Simulation summary

| crystal | symmetry | case | functional | remark | result | observed |
|---|---|---|---|---|---|---|
| KNa2CrO4 | I-42m | (100) surface, 11.5 Å film | r²SCAN+rVV10 | - | largest spin moment on one atom 0.846 μB | - |
| RbCl | R3m, rhombohedral | selenium substituting for chlorine (SeCl) (site 2 of 2), substituted fraction x = 1/14 | TASK | doubtful: differences from other cells or methods may come from unequal k-meshes, smearings or other settings | largest spin moment on one atom 0.545 μB | - |
| AmOCl | P4/nmm | - | PBEsol+SOC | - | largest spin moment on one atom 5.627 μB; largest orbital moment on one atom, in size 1.742 μB | - |
| gamma-Ni₂SiO₄ | - | - | PBEsol+SOC | - | largest spin moment on one atom 1.552 μB; largest orbital moment on one atom, in size 0.156 μB | Ni2SiO4 (Pnma): ordered moment 2.03 μB (for Ni, 2 K, neutron powder diffraction) |
| (10-10) AlCu₃Nb₂ surface | P6₃/mmc, hexagonal | t_film = 4.3 Å | r²SCAN | doubtful: a missing or small moment may come from starting with too little spin, or none | largest spin moment on one atom 0.000 μB | - |
| AlMnTlF₆ | P312, trigonal | - | r²SCAN+rVV10 | - | largest spin moment on one atom 4.426 μB | - |
| (001) Fe₂GeO₅ surface | Cmcm, orthorhombic | t_film = 14.2 Å | HSE12 | - | largest spin moment on one atom 4.169 μB | - |
| (110) Ni₃CoSc₄ surface | P4/mmm, tetragonal | t_film = 11.0 Å | GGA-PBEsol | - | largest spin moment on one atom 0.000 μB | - |
| (100) IrCs₂ClBr₅ surface | I4mm, tetragonal | t_film = 11.0 Å | r²SCAN | - | largest spin moment on one atom 0.640 μB; density of states within about 0.2 eV of the Fermi level 0.724 states/eV per atom; spin polarisation near the Fermi level -93.60 % | - |
| PdCoPt₆Fe₈ | P-1, triclinic | - | HSE12s | - | largest spin moment on one atom 3.660 μB | - |
| WO3 | P-421m | Au substituting for W, 1 in 8 | TASK | - | largest spin moment on one atom 0.114 μB | - |
| MnZnCa₃O₆ | R-3c, rhombohedral | - | GGA-PBEsol | not the ground state | largest spin moment on one atom 2.473 μB | ordered moment 2.36 μB (for Mn, at 5 K, by neutron diffraction, on a powder) |
| AlRuVTa | F-43m, cubic | - | r²SCAN | - | largest spin moment on one atom 2.322 μB | - |
| (100) CoBaTe₂O₈ surface | C2/m, monoclinic | t_film = 8.5 Å | HISS | - | largest spin moment on one atom 1.931 μB | - |
| MnLiKCl₆ | P312, trigonal | - | PBEsol+U | - | largest spin moment on one atom 3.349 μB | - |
| NiAgO₂ | - | film with its surfaces parallel to the (001) planes, roughly 7 angstroms thick, using the ordered phase's crystallographic axes, outermost silver atoms replaced by sodium | r²SCAN | - | largest spin moment on one atom 0.939 μB | - |
| (001) NbVO₄ surface | P2/c, monoclinic | t_film = 10.0 Å | v2-sregTM | - | largest spin moment on one atom 1.757 μB | - |
| K4HClBr2 | P2/m | S substituting for Cl, 1 in 4 | r²SCAN | doubtful: differences from other cells or methods may come from unequal k-meshes, smearings or other settings | largest spin moment on one atom 0.839 μB | - |
| Mn3ReO6 | P21/c | (010) surface, 10.5 Å film | r²SCAN+rVV10 | not the ground state; doubtful: the result may have an error that comes from the set-up or the analysis | largest spin moment on one atom 4.170 μB | - |
| Be₂H₄BNO₃F₂ | R3, rhombohedral | tin substituting for boron (SnB), substituted fraction x = 1/4 | rVV10 | doubtful: two programs disagree under rVV10 | largest spin moment on one atom 0.142 μB | - |
| Co2Cu5 | R-3m | (11-20) surface, 3.7 Å film | GGA-PBEsol | - | largest spin moment on one atom 1.894 μB | - |
| FeBaN₃ | C2/m, monoclinic | - | HSE06 | - | largest spin moment on one atom 1.791 μB | - |
| (100) NiTiBaAs₂ surface | I-4m2, tetragonal | t_film = 6.0 Å | r²SCAN+rVV10 | - | largest spin moment on one atom 0.630 μB | - |
| ZnEuSbF | P4/nmm, tetragonal | - | HSE12 | - | largest spin moment on one atom 6.875 μB | - |